* ZnPtF6 (space group R-3), +1% uniaxial strain along [11-20]: PBEsol lattice constant a 5.001 Å, lattice constant c 13.67 Å, density 6.268 g/cm³, mean distance to the nearest neighbour 1.952 Å, shortest distance from Zn to its first shell of neighbours 2.021 Å, longest distance from Zn to its first shell of neighbours 2.023 Å; vs experiment: unstrained ZnPtF6 (LiSbF6 type, R-3): a = 4.98, c = 13.83 Å (powder), density = 6.31 g/cm³ (powder)
* BaSr₂Ti₃O₉ (space group P3̄m1, No. 164): PBE lattice constant a 5.621 Å, lattice constant c 6.876 Å, density 5.297 g/cm³, mean distance to the nearest neighbour 2.145 Å, shortest distance from O to its first shell of neighbours 1.984 Å, longest distance from O to its first shell of neighbours 1.991 Å
* Hf₂ZrTiN₄ (space group Cm, No. 8), biaxially strained by +3% in the (001) plane: LDA lattice constant a 10.66 Å, lattice constant b 3.221 Å, lattice constant c 5.312 Å, density 10.19 g/cm³, mean distance to the nearest neighbour 2.178 Å, shortest distance from Hf to its first shell of neighbours 2.180 Å
* Li₄Fe₄PAs₃ (space group Amm2, No. 38): PBEsol lattice constant a 3.711 Å, lattice constant b 7.420 Å, lattice constant c 12.02 Å, density 5.086 g/cm³, mean distance to the nearest neighbour 2.383 Å
* Li₂ZrWO₆ (space group R3, No. 146): PBEsol lattice constant a 5.171 Å, lattice constant c 13.88 Å, density 5.966 g/cm³, mean distance to the nearest neighbour 1.953 Å
* In₃AlSb₄ (space group Cm, No. 8), biaxially strained by +2% in the (010) plane: r²SCAN lattice constant a 30.52 Å, lattice constant b 4.521 Å, lattice constant c 8.060 Å, density 5.146 g/cm³, mean distance to the nearest neighbour 2.784 Å, shortest distance from Sb to its first shell of neighbours 2.721 Å
* FePdNi₆ (space group P4/mmm, No. 123): r²SCAN lattice constant a 3.569 Å, lattice constant c 7.098 Å, density 9.450 g/cm³, mean distance to the nearest neighbour 2.480 Å
* Pb₂SrIrO₆ (space group Fm3̄m, No. 225), pressurized to 12 GPa: PBEsol lattice constant a 8.182 Å, density 9.583 g/cm³, mean distance to the nearest neighbour 2.103 Å, shortest distance from Sr to its first shell of neighbours 2.234 Å, longest distance from Sr to its first shell of neighbours 2.234 Å, change in volume -7.878 %
* MoW₃S₆Se₂ (space group Cm, No. 8), -0.8% [001] uniaxial strain: PBE+D3(BJ) lattice constant a 25.19 Å, lattice constant b 3.188 Å, lattice constant c 5.469 Å, density 7.730 g/cm³, mean distance to the nearest neighbour 2.421 Å, shortest distance from S to its first shell of neighbours 2.389 Å
* HfZrN₂ (space group P6̄m2, No. 187), biaxially strained by +0.8% in the (0001) plane: PBE lattice constant a 3.197 Å, lattice constant c 5.451 Å, density 10.25 g/cm³, mean distance to the nearest neighbour 2.288 Å, shortest distance from Hf to its first shell of neighbours 2.281 Å, longest distance from Hf to its first shell of neighbours 2.281 Å
* Ge₂SiC (space group P3m1, No. 156): r²SCAN lattice constant a 3.709 Å, lattice constant c 11.97 Å, density 4.315 g/cm³, mean distance to the nearest neighbour 2.131 Å, shortest distance from Ge to its first shell of neighbours 1.961 Å, longest distance from Ge to its first shell of neighbours 2.428 Å
* CaSn (space group Cmcm, No. 63): PBE lattice constant a 4.816 Å, lattice constant b 11.61 Å, lattice constant c 4.392 Å, density 4.296 g/cm³, mean distance to the nearest neighbour 3.107 Å, shortest distance from Ca to its first shell of neighbours 3.260 Å; vs experiment: a = 4.81, b = 11.54, c = 4.35 Å (base-centered orthorhombic Cmcm, single crystal, single-crystal X-ray diffraction, on the paper's own axes)
* CdAl₂Se₄ (cadmium aluminum selenide) (space group Fd3̄m, No. 227): PBE lattice constant a 10.96 Å, density 4.861 g/cm³, mean distance to the nearest neighbour 2.603 Å; vs experiment: a = 10.77 Å (spinel, high-pressure phase, made at 4.5 GPa and 400 C), density = 5.13 g/cm³ (spinel, metastable high-pressure phase, X-ray density)
* Ge₂STe (space group Cm, No. 8), +2.4% [100] uniaxial strain: PBE (remark: doubtful) lattice constant a 7.711 Å
* CaAg (space group Cmcm), +0.5% biaxial strain in the (001) plane: r²SCAN lattice constant a 4.135 Å, lattice constant b 11.37 Å, lattice constant c 4.598 Å, density 4.544 g/cm³, mean distance to the nearest neighbour 3.015 Å, shortest distance from Ag to its first shell of neighbours 2.842 Å; vs experiment: CaAg (Cmcm): a = 4.058, b = 11.457, c = 4.654 Å (diffraction, on the paper's own axes)
* Cd₂AlIn₃O₈ (space group R3̄m, No. 166), biaxially strained by +3.6% in the (0001) plane: PBE lattice constant a 6.740 Å, lattice constant c 15.08 Å, density 6.083 g/cm³, mean distance to the nearest neighbour 2.106 Å, shortest distance from O to its first shell of neighbours 2.021 Å, longest distance from O to its first shell of neighbours 2.315 Å
* Nd2Cr15Ga2 (space group R-3m): PBE lattice constant a 8.478 Å, lattice constant c 12.99 Å
* EuBi₃ (space group P4/mmm, No. 123), biaxially strained by +0.75% in the (001) plane: PBEsol (remark: doubtful: the k-mesh, or the interpolation on it, may be too coarse) lattice constant a 4.932 Å, lattice constant c 4.918 Å, mean distance to the nearest neighbour 3.482 Å, shortest distance from Bi to its first shell of neighbours 3.482 Å, longest distance from Bi to its first shell of neighbours 3.488 Å
* PtPdAuIn (space group Pmm2, No. 25): PBE lattice constant a 3.033 Å, lattice constant b 3.828 Å, lattice constant c 5.937 Å, density 14.78 g/cm³, mean distance to the nearest neighbour 2.849 Å, shortest distance from Pd to its first shell of neighbours 2.852 Å
* Y2CoAl8 (space group P4/mmm), at 15 GPa: PBE lattice constant a 4.034 Å, lattice constant c 10.69 Å, density 4.319 g/cm³, mean distance to the nearest neighbour 2.637 Å, shortest distance from Al to its first shell of neighbours 2.378 Å, longest distance from Al to its first shell of neighbours 2.880 Å
* GaAl₂P₃ (space group I4̄m2, No. 119): PBEsol lattice constant a 3.865 Å, lattice constant c 16.36 Å, density 2.945 g/cm³, mean distance to the nearest neighbour 2.364 Å
* Sc₇InN₈ (space group C2/m, No. 12), biaxially strained by -0.5% in the (010) plane: PBE lattice constant a 11.06 Å, lattice constant b 6.431 Å, lattice constant c 5.530 Å, density 4.850 g/cm³, mean distance to the nearest neighbour 2.230 Å, shortest distance from In to its first shell of neighbours 2.324 Å
* Co2NiSi6 (space group I4/mmm), +2.4% biaxial strain in the (001) plane: PBE lattice constant a 3.890 Å, lattice constant c 15.70 Å, density 4.824 g/cm³, mean distance to the nearest neighbour 2.332 Å, shortest distance from Ni to its first shell of neighbours 2.359 Å, longest distance from Ni to its first shell of neighbours 2.359 Å
* Mg₂Cd₂Se₃Te (space group P3m1, No. 156): PBE lattice constant a 4.405 Å, lattice constant c 14.31 Å, density 4.405 g/cm³, mean distance to the nearest neighbour 2.651 Å, shortest distance from Te to its first shell of neighbours 2.758 Å, longest distance from Te to its first shell of neighbours 2.858 Å
* GaAlB₂Sb₄ (space group Pmm2, No. 25): PBEsol lattice constant a 3.668 Å, lattice constant b 5.249 Å, lattice constant c 9.590 Å, density 5.444 g/cm³, mean distance to the nearest neighbour 2.484 Å
* MgZnTe2 (space group P3m1): PBEsol lattice constant a 4.396 Å, lattice constant c 21.90 Å, density 4.688 g/cm³, mean distance to the nearest neighbour 2.679 Å, shortest distance from Mg to its first shell of neighbours 2.740 Å, longest distance from Mg to its first shell of neighbours 2.795 Å
* Cs₂TiF₆ (cesium hexafluorotitanate(IV)) (space group P3̄m1, No. 164), biaxially strained by +1.5% in the (0001) plane: PBEsol lattice constant a 6.243 Å, lattice constant c 4.929 Å, density 4.269 g/cm³, mean distance to the nearest neighbour 2.163 Å, shortest distance from Cs to its first shell of neighbours 3.158 Å, longest distance from Cs to its first shell of neighbours 3.237 Å; vs experiment: unstrained Cs2TiF6 (P-3m1): density = 4.1 g/cm³; unstrained Cs2TiF6 (hexagonal, P-3m1): a = 6.15, c = 4.96 Å (X-ray diffraction)
* In₃Al₅N₈ (space group P3m1, No. 156): PBEsol lattice constant a 3.260 Å, lattice constant c 21.33 Å, density 5.002 g/cm³, mean distance to the nearest neighbour 1.940 Å, shortest distance from In to its first shell of neighbours 2.077 Å, longest distance from In to its first shell of neighbours 2.188 Å
* GaN (gallium mononitride) (space group P6₃/mmc, No. 194), pressurized to 2 GPa: rev-vdW-DF2 lattice constant a 3.193 Å, density 4.744 g/cm³, mean distance to the nearest neighbour 1.844 Å, mean distance from the Ga site to its 3 nearest neighbours 1.844 Å; vs experiment: GaN (zincblende, wurtzite) at ambient pressure: density = 6.1 g/cm³ (300 K)
* Tm₂CoIn₈ (space group P4/mmm, No. 123): PBE lattice constant a 4.584 Å, lattice constant c 12.14 Å
* CoCu (space group P6̄m2, No. 187), -1.6% [112̄0] uniaxial strain: PBEsol lattice constant a 2.463 Å, lattice constant c 4.172 Å, density 9.398 g/cm³, mean distance to the nearest neighbour 2.418 Å, shortest distance from Co to its first shell of neighbours 2.418 Å, longest distance from Co to its first shell of neighbours 2.523 Å
* Mn2PdZn (space group P4/mmm): PBE lattice constant a 3.164 Å, lattice constant c 5.825 Å, density 8.021 g/cm³, mean distance to the nearest neighbour 2.663 Å